3C-SiC (F-43m), (110) surface, 4.6 Å film, hydrogen-capped / HSE06@PBE / electron affinity: 2.2 eV
AlTaO4 (C2/m, monoclinic), (110) slab, 3.6 Å thick / LDA / electron affinity: 3.6 eV
Ba2TiSnO6 (Fm-3m, cubic), neutral Sn vacancy (V_Sn), 40-atom supercell / r2SCAN+D3(BJ)-ATM (remark: doubtful: the moment doesn't fit the electron count, so bands are partly filled on this k-mesh) / calculated widest gap near the Fermi level: 2.877 eV / calculated gap between filled and empty levels: 0.000 eV
Hf2ZrS6 (C2/m, monoclinic), nanosheet, 2-layer stack / LDA / electron affinity: 5.6 eV
TlCl (Fm-3m, cubic), neutral Cl interstitial (Cl_i), Cl-rich case, periodic cell with 32 atoms / LDA (remark: doubtful: it includes the strain energy of another functional's geometry) / formation energy: -0.1 eV
vacancy-ordered double perovskite Cs2TeI6 / r²SCAN / volume: 47 Å³ per atom
tetragonal SrTiO3 (I4/mcm, tetragonal) / GGA-PBE / elastic constant C44: 69.22 GPa / Poisson's ratio (Hill average): 0.277 / longitudinal speed of sound in a polycrystal: 7.541 km/s / transverse speed of sound in a polycrystal: 4.187 km/s / elastic Debye temperature: 603.5 K; vs experiment: Debye temperature 515 K (single crystal, calorimetric, relaxation calorimetry); SrTiO3 (Pm-3m): Poisson's ratio 0.23; SrTiO3 (perovskite structure, Pm-3m): longitudinal speed of sound 8.03 km/s (polycrystal), transverse speed of sound 4.78 km/s (polycrystal)
α-Zr, (0001) slab, 12.8 Å thick / GGA-PBEsol / surface energy: 1.7 J/m²; vs experiment: Zr (α (hcp), P63/mmc): mean surface energy 1.9 J/m²
FeCl3 (P312, trigonal), nanosheet, 2-layer stack / GGA-PBEsol / electron affinity: 6.8 eV
SnSi2 (P3m1, trigonal), Co-for-Si substitution (Co_Si) (site 6 of 8), 1-in-32 replacement / PET-OMat-S (machine-learned potential) / substitution energy: 1.3 eV
Pb2SnS2Se (P3m1, trigonal), (11-20) slab, 8.5 Å thick / r²SCAN / calculated smallest direct gap: 1.416 eV
ScAlTaVO8 (I-4) / PET-OMAD-S+D3(BJ) (machine-learned potential) / volume: 10 Å³ per atom